rev-vdW-DF2 run on Ta5V2C7 (space group R-3m, #166), carbon-site phosphorus (site 4 of 4), P doping level: 4.76% finished: average DOS within approximately ±0.4 eV of the Fermi level = 0.391 states/eV per atom
r²SCAN run on Sc3Ru2Pt (space group P-3m1, #164), neutral ruthenium-on-scandium antisite defect (next to 4 Pt and 4 Ru), calculated in a cell of 36 atoms finished: average DOS within approximately ±0.4 eV of the Fermi level = 0.436 states/eV per atom
DFT-LDA run on Fe2AlB2 MAB phase finished: average DOS within approximately ±0.4 eV of the Fermi level = 0.481 states/eV per atom, electron spin polarization in an energy window around E_F = -11.76 %, largest local magnetic moment (spin contribution) = 1.290 Bohr magnetons [measured: ordered moment = 1 μB (orthorhombic AlFe2B2 type, powder, for Fe, magnetometry)]
HSE run on Ni6In2N (space group Fm-3m, #225) finished: average DOS within approximately ±0.4 eV of the Fermi level = 0.322 states/eV per atom
r²SCAN run on ZrCr2Al4 (space group I4/mmm, #139), neutral missing chromium atom, calculated in a cell of 28 atoms (remark: doubtful: the cells may differ in a second way, such as a distortion that only some of them made, so their differences needn't come from the stated change) finished: average DOS within approximately ±0.4 eV of the Fermi level = 0.454 states/eV per atom
r²SCAN+D3(BJ) run on ordered WVS2.5Se1.5 (space group P3m1, #156), neutral fluorine interstitial, calculated in a cell of 36 atoms finished: average DOS within approximately ±0.4 eV of the Fermi level = 0.195 states/eV per atom, electron spin polarization in an energy window around E_F = -44.81 %, total spin moment per cell = 4.403 Bohr magnetons, largest local magnetic moment (spin contribution) = 0.965 Bohr magnetons
optB88-vdW run on Rh6In3B2Sn2 (space group P-62m, #189), neutral tin-on-indium antisite defect, calculated in a cell of 26 atoms finished: average DOS within approximately ±0.4 eV of the Fermi level = 0.327 states/eV per atom
GGA-PBEsol run on Nb11W5 (space group Pm-3m, #221), neutral missing tungsten atom (site 2 of 3), calculated in a cell of 32 atoms finished: average DOS within approximately ±0.4 eV of the Fermi level = 1.026 states/eV per atom
HSE12s run on Ta3NbV6Si6 (space group Amm2), W substituting for Ta (next to 5 Si, 2 Ta and 8 V), 1 in 6 finished: average DOS within approximately ±0.4 eV of the Fermi level = 0.432 states/eV per atom
HSE run on triclinic IrTe2 (space group P-1) finished: average DOS within approximately ±0.4 eV of the Fermi level = 0.308 states/eV per atom
HSE run on dihafnium sulfide (Hf2S) (space group P63/mmc, #194) finished: average DOS within approximately ±0.4 eV of the Fermi level = 0.361 states/eV per atom
BLYP run on Pd6InSb (space group P-6m2, #187) finished: average DOS within approximately ±0.4 eV of the Fermi level = 0.432 states/eV per atom